DFT results

[hybrid DFT (HSE06)] ramsdellite-type titanium(IV) oxide, -1.5% uniaxial deformation along [010]: lattice parameter a = 9.449 angstrom, lattice constant b = 2.910 angstrom, lattice parameter c = 4.916 angstrom, density ρ = 3.925 g/cc, ⟨dNN⟩ = 1.883 angstrom, shortest Ti–neighbor distance in the first coordination shell = 1.881 angstrom; vs experiment: TiO2 (Pnma): a = 9.459, b = 2.958, c = 4.902 Å (diffraction, on the paper's own axes); unstrained TiO2 (TiO2-R (ramsdellite), Pnma): density 3.87 g/cm³
[DFT (r2SCAN)] Mg3Sc2Co2 (space group C2/m, no. 12), -0.8% uniaxial deformation along [001]: calculated Eg = 0.00 eV
[DFT (r2SCAN)] In3AlP3As (space group Cm), +2.4% biaxial strain in the (010) plane: longest center-to-vertex distance in the Al coordination polyhedron = 2.503 angstrom, (010) out-of-plane strain = -1.445 %
[hybrid DFT (HSE06)] TlTaO4 (space group P2/c, no. 13) (remark: doubtful: it includes the strain energy of another functional's geometry): formation energy = -2.02 eV atom⁻¹
[DFT-PBEsol] NaLiWO4 (space group I-4): Voigt–Reuss–Hill shear modulus = 8.09 GPa, Hill-averaged Young's modulus = 22.29 GPa, C11 = 39.27 GPa, C12 = 23.58 GPa, C13 = 28.28 GPa
[rev-vdW-DF2] ordered MoTe1.75Se0.25 (space group Cm, no. 8) (remark: doubtful: two programs disagree under rev-vdW-DF2): directional harmonic mean hole mass ⟨1/mh*⟩⁻¹ = 2.009 m_0
[DFT-PBEsol] Hf2MoWO10 (space group Pm, no. 6), (001) in-plane biaxial strain of +0.5% (remark: doubtful): average electron effective mass = 0.85 m_0
[MACE-MPA-0 (machine-learned potential)] RuTe5 (space group Cmmm, no. 65) (remark: doubtful: it relaxed to a cell whose proportions differ from the given one's by over 8%; without LO-TO splitting): top zone-centre optical mode = 165 cm-1
[PET-MAD-S 1.6 (machine-learned potential)] HgMg4SSe4 (space group R3m): C44 = 15.76 GPa, ν (Hill average) = 0.343, polycrystalline longitudinal elastic wave velocity vl = 4.201 km/s, transverse sound velocity vt of the polycrystalline aggregate = 2.056 km/s, elastic-constant Debye temperature TD = 231.2 K
[B1WC] o-hafnium dioxide (space group Pca21, no. 29), -2.25% [001] uniaxial strain, lateral dimensions fixed: calculated Eg (direct) = 6.116 eV; vs experiment: unstrained HfO2 (monoclinic, P21/c): smallest direct gap 5.61 eV (powder, 300 K, diffuse reflectance)
[hybrid DFT (HSE06)] Lu3RuGa2Zn3 (space group P-62m, no. 189): formation energy = -0.45 eV atom⁻¹
[vdW-DF3-opt2] Cd3SeTe2 (space group P-3m1, no. 164): volume = 26.0 A^3/atom